Calculated properties

hexagonal HgY₂ [P6₃/mmc, #194] by a learned potential, on a structure that the potential relaxed and DFT didn't → MLIP-relaxed volume (no DFT relaxation) 26.63 Å³ per atom, energy of formation ΔEf from a machine-learned interatomic potential at the geometry optimized with that potential rather than DFT -0.445 eV/atom, MLIP energy above competing phases (MLIP-relaxed structure, no DFT relaxation) 69 meV atom⁻¹
SnP [P63/mmc] by optB86b-vdW → density ρ 4.61 g/cm³, energy above the convex hull of competing phases 126 meV atom⁻¹, N(EF) 0.08 per eV per atom [measured: SnP (hexagonal): density = 4.98 g/cm³ (298 K)]
tetragonal Bi₂IrRhTi₂ [P4̄m2, #115] by r²SCAN+D4 → mean atomic volume 20.2 Å³ per atom
tetragonal NiMnP [P4/nmm, #129] by r²SCAN → density ρ 6.55 g/cm³, energy above the convex hull of competing phases 14 meV atom⁻¹, E_coh 4.38 eV/atom, N(EF) 0.45 per eV per atom
Hf3NiIr2Al3 [P-62m] by r²SCAN → mean atomic volume 16.4 Å³ per atom
BaZr(BO3)2 [C2/c] by r²SCAN → mean atomic volume 12.1 Å³ per atom [measured: BaZr(BO3)2 (R3c): volume = 13.07 Å³/atom (diffraction)]
RbAuSeO4 [P21/m] by HSE → calculated Eg 2.18 eV
tetragonal In₅AgSe₈ [P4̄2m, #111] by HSE → calculated smallest valence-to-conduction band separation at the same k-point 1.28 eV [measured: band gap = 1.1 eV (polycrystal, UV-vis absorption edge)]
full-Heusler AuBa₂Sb by r²SCAN+rVV10 → me* 0.20 m₀
orthorhombic NbCuTl₂S₄ [Fddd, #70] by r²SCAN+rVV10 (remark: the crystal is unstable) → energy liberated on incorporation of O₂ 5.14 eV per molecule
triclinic Ti₃Fe₅O₁₂ [P1, #1] by r²SCAN+U → net magnetic moment μ 0.00 μB/atom
tetragonal IrOs₄Ta₂HfB₂ [P4/mbm, #127] by GGA-PBE → mean atomic volume 14.0 Å³ per atom
tetragonal SrRaI₄ [P4/mmm, #123] by r²SCAN+rVV10 → net magnetic moment μ 0.00 μB/atom
tetragonal PtCo₂S₃ [P4̄m2, #115] by r²SCAN+rVV10 → mean atomic volume 17.8 Å³ per atom
h-tungsten(VI) oxide [P6/mmm, #191] by GGA-PBE → density ρ 6.29 g/cm³, E_coh 6.57 eV/atom [measured: WO3 (P21/c): cohesive energy = 2439.8 kJ/mol (standard enthalpy of atomisation at 298 K); WO3 (monoclinic, P21/c): density = 7.2 g/cm³]
monoclinic CrCoCs₂S₄ [C2, #5] by r²SCAN+rVV10 → site magnetic moment (max.) 2.09 μ_B, saturation magnetic polarisation Js 0.00 T, energy of the lowest non-ferromagnetic order relative to the ferromagnetic state -62 meV per magnetic atom